DFT results

Within r²SCAN+U, Mg14CoAlO16 (space group P4/mmm) is found to have a spacing between the uppermost valence band and the next one of like spin of 0.00 eV.
Within DFT-HSE06, perovskite scandium chromite is found to have a highest Cr on-site moment magnitude within atom-centered spheres of 2.39 μ_B. In the lab, ScCrO3 (Pnma) shows an ordered moment of 2.7 μB (for Cr, at 1.5 K, by neutron diffraction, on a powder).
Y₂Ag₂SeS₃ (space group Cm) was studied in DFT-r2SCAN, where its centre of gravity of the occupied S 3p states with respect to the top of the valence band equals -3.02 eV.
Within DFT-r2SCAN, Y2Rh2Sn3 (space group C2/m) is found to have an orbital-resolved DOS at E_F for Y 4d (eV⁻¹ per Y atom) of 0.82, an orbital-resolved DOS at E_F for Rh 4d (eV⁻¹ per Rh atom) of 0.45, an orbital-resolved DOS at E_F for Sn 5s (eV⁻¹ per Sn atom) of 0.032 and an orbital-resolved DOS at E_F for Sn 5p (eV⁻¹ per Sn atom) of 0.33.
RbNaAgSb (space group P2₁/m) was studied in r²SCAN+rVV10, where its ⟨q_Bader⟩(Rb) equals 0.72 e, its ⟨q_Bader⟩(Na) equals 0.80 e, its ⟨q_Bader⟩(Ag) equals -0.29 e and its ⟨q_Bader⟩(Sb) equals -1.24 e.
Ta₆PtSb (space group Pm3̄) was studied in DFT-r2SCAN, where its ΔH_f equals -0.2 eV/atom.
Within DFT-r2SCAN, IrPd₃Al₄ (space group R3) is found to have a mean Bader basin volume V_Bader of Ir of 27.6 Å3, a mean Bader basin volume V_Bader of Pd of 21.1 Å3 and a mean Bader basin volume V_Bader of Al of 5.9 Å3.
Within DFT-HSE06, Cu2FeBr4 (space group I-42m) is found to have a highest Fe on-site moment magnitude within atom-centered spheres of 3.52 μ_B.